{"formula": "C3H9ISn", "sg": "P2_1/m, no. 11", "xc": "PBE0", "calculated electronic band gap [eV]": 5.68}
{"formula": "Mg2Sc2O5", "sg": "P6_3/mmc, no. 194", "xc": "SCAN", "heat of formation [eV/atom]": -3.41}
{"formula": "YAgSe2", "sg": "R-3m, no. 166", "xc": "hybrid DFT (HSE06)", "calculated electronic band gap [eV]": 2.52}
{"formula": "RbInP", "sg": "C2/m, no. 12", "xc": "DFT-PBEsol", "remark": "doubtful", "me* [m0]": 0.21}
{"formula": "ZnVO3", "sg": "C2/c, no. 15", "case": "non-spin-polarized", "xc": "DFT (r2SCAN)", "lattice parameter a [Å]": 9.834, "unit-cell edge length b [Å]": 8.750, "cell parameter along the c axis [Å]": 4.949, "mass density [g/cm³]": 5.155, "⟨dNN⟩ [Å]": 1.865}
{"formula": "Mn2NiPdAl4", "sg": "Pmmm", "xc": "SOGGA", "DOS near EF (about ±0.4 eV) [states/eV per atom]": 0.524, "DOS spin polarization near EF [%]": -31.16, "largest local magnetic moment (spin contribution) [μB]": 2.119}
{"formula": "PbSb2O6", "sg": "P-31m", "case": "+1.5% uniaxial strain along [1-100]", "xc": "DFT-PBEsol", "mean atomic volume [Å^3/atom]": 14.7, "expt.": "unstrained PbSb2O6 (P-31m): volume = 14.49 Å³/atom (diffraction)"}
{"formula": "H8Zn3P2O12", "sg": "P21/c", "xc": "DFT (r2SCAN)", "remark": "doubtful", "hole effective mass (harmonic mean over directions) [m0]": 5.600}
{"formula": "Rb2CuPo2", "sg": "Ibam, no. 72", "xc": "DFT (r2SCAN)", "mean atomic volume [Å^3/atom]": 40.3}
{"formula": "Zn7S2Se2Te3", "sg": "C2/m, no. 12", "xc": "PET-OMat-S (machine-learned potential)", "lowest optical phonon frequency at Γ (imaginary shown as negative) [cm⁻¹]": -83.32}
{"formula": "BaEuCu2Se2F2", "sg": "P4mm, no. 99", "case": "+2% equibiaxial strain in (001), other strain components zero", "xc": "DFT-PBEsol", "DOS near EF (about ±0.2 eV) [states/eV per atom]": 1.121, "DOS spin polarization near EF [%]": 99.28, "largest local magnetic moment (spin contribution) [μB]": 6.634, "energy relative to the unstrained structure [meV atom⁻¹]": 5.960, "half-trace of the in-plane stress tensor (compression negative) [GPa]": 2.813}
{"formula": "MgTi2Pt9", "sg": "P4/mmm, no. 123", "xc": "HISS", "calculated electronic band gap [eV]": 0.00}
{"formula": "Ti2SnZrS8", "sg": "P3m1, no. 156", "xc": "HLE16", "remark": "doubtful", "me* [m0]": 1.46}
{"formula": "Mn2Fe5In", "sg": "I4/mmm, no. 139", "case": "at the lattice parameters of Mn2Fe5Al", "xc": "MACE-MPA-0 (machine-learned potential)", "stiffness matrix element C44 [GPa]": 144.1, "Poisson's ratio (Hill)": 0.356, "speed of sound (longitudinal, polycrystalline) [km/s]": 5.658, "polycrystalline shear wave velocity [km/s]": 2.676, "elastic Debye temperature θD [K]": 397.5}
{"formula": "NaBiTi2O6", "sg": "R3", "case": "+1.2% biaxial strain in the (0001) plane", "xc": "mBJ", "hole effective mass (harmonic mean over directions) [m0]": 2.857}
{"formula": "kotulskite (palladium monotelluride)", "sg": "P6_3/mmc, no. 194", "case": "under +1.12% shear between [1-100] and [0001]", "xc": "DFT (r2SCAN)", "⟨dNN⟩ [Å]": 2.798, "shortest Te–neighbor distance in the first coordination shell [Å]": 2.796, "maximum first-shell Te–neighbour separation r_max [Å]": 2.824}
{"formula": "Co4NiAg3", "sg": "R-3m, no. 166", "xc": "DFT-PBEsol", "heat of formation [eV/atom]": 0.42}
{"formula": "Mn5Pt", "sg": "Cmmm, no. 65", "case": "under +2.25% shear between [001] and [100]", "xc": "hybrid DFT (HSE06)", "DOS near EF (about ±0.4 eV) [states/eV per atom]": 0.373}
{"formula": "silica", "sg": "P6_222, no. 180", "case": "+1.2% uniaxial strain parallel to [0001]", "xc": "G0W0+BSE", "binding energy of the lowest Q = 0 exciton [eV]": 1.148, "index of refraction at 589 nm (excitons included)": 1.524, "expt.": "unstrained SiO2 (high (β) quartz, P6222): refractive index = 1.54 (at 589 nm, average over directions, high-temperature form); unstrained SiO2 (α-quartz, P3121): exciton binding energy = 0.6 eV (single crystal, approximate, absorption edge minus first exciton peak)"}
{"formula": "Mg2CdHgTe4", "sg": "I-4", "xc": "GLLB-SC", "calculated electronic band gap [eV]": 2.20}
{"formula": "Li2LaSbTe3S", "sg": "Pm, no. 6", "xc": "r2SCANh", "calculated minimum direct band gap [eV]": 2.041}
{"formula": "LaZrP2", "sg": "R-3m", "xc": "DFT (r2SCAN)", "heat of formation [eV/atom]": -1.66}
{"formula": "Sc2InSe", "sg": "P6_3/mmc, no. 194", "xc": "hybrid DFT (HSE06)", "DOS near EF (about ±0.2 eV) [states/eV per atom]": 0.414}
{"formula": "AgZnVO4", "sg": "I-4, no. 82", "xc": "RPA@r2SCAN", "heat of formation [eV/atom]": -1.69}